DFT results

## B1 PbS
SCAN results
TO phonon frequency at Γ: 31.7 cm^-1
experiment: zone-centre TO phonon = 70 cm⁻¹ (far-infrared spectroscopy)

## Heusler Rh$_2$MnGe [Fm-3m, #225]
r2SCAN+rVV10 results
atomization energy per atom: 5.39 eV per atom

## szomolnokite (FeSO$_4$·H$_2$O) [C2/c, #15]
HSE06, Reuss's bound, as under hydrostatic pressure results
bulk modulus: 44 GPa
experiment: bulk modulus = 45 GPa (high-pressure diffraction)

## spinel CdCr$_2$Se$_4$ [Fd-3m, #227]
PBE+D3 results
remark: D3 may have made this false
ΔH$_f$: -0.6 eV per atom

## GdFeO3-type BaZrS$_3$
PBE results
remark: of the electrons alone, at long wavelengths
refractive index: 3.08
refractive index anisotropy (Δn): 0.0343

## wurtzite CdS [P63mc]
HSEsol results
lattice constant a: 4.122 angstrom
unit cell dimension c: 6.693 angstrom
experiment: a = 4.135, c = 6.749 Å (hexagonal)

## orthorhombic BaNiF$_4$ [Cmc2$_1$, #36], structure optimized with r2SCAN+U
HSE06 results
remark: on the structure from r²SCAN+U
optical dielectric constant: 2.39

## half-Heusler NbFeSb
HSEsol results
theoretical band gap: 1.2 eV
experiment: band gap = 0.51 eV (at an unstated temperature, from high-temperature transport measurements)

## wolframite InTaO4 [P2/c]
RPBE results
lattice constant a: 4.922 angstrom
unit-cell parameter b: 5.933 angstrom
unit cell dimension c: 5.256 angstrom
unit-cell angle β: 91.48 deg
experiment: a = 4.832 Å (powder XRD, on the paper's own axes)

## Ag2VI3O11 [Pbca]
LDA results
volume per atom: 13 Å³/atom

## cubic GdPd$_3$ [Pm-3m, #221]
optB88-vdW results
m$_{spin}$(Gd): 6.93 μ_B

## orthorhombic InBr [Cmcm, #63]
LDA results
ΔH$_f$: -0.6 eV per atom
experiment: formation enthalpy = -173.8 kJ/mol, or -0.9007 eV/atom (298 K)

## cubic ScF$_3$
revPBE results
lattice constant a: 4.097 angstrom
experiment: a = 4.011 Å (cubic ReO3-type, synchrotron X-ray powder diffraction)

## Mg7Si4O14(OH)2 [C2]
revTPSS results
remark: in the model cell's axes, which needn't be the real crystal's
elastic constant C$_{11}$: 252 GPa
elastic constant C$_{12}$: 66.2 GPa
elastic constant C$_{13}$: 88.0 GPa
elastic constant C$_{33}$: 274 GPa
elastic constant C$_{44}$: 87.5 GPa
elastic constant C$_{66}$: 81.6 GPa

## L12 TaRh$_3$ [Pm-3m, #221]
r2SCAN+rVV10, corrected for spin-orbit coupling results
ΔH$_f$: -0.7 eV per atom

## α-Li$_2$IrO$_3$ [C2/m, #12]
revPBE results
m$_{spin}$(Ir): 0.00 μ_B
experiment: ordered moment = 0.4 μB (for Ir, 5.9 K, neutron powder diffraction)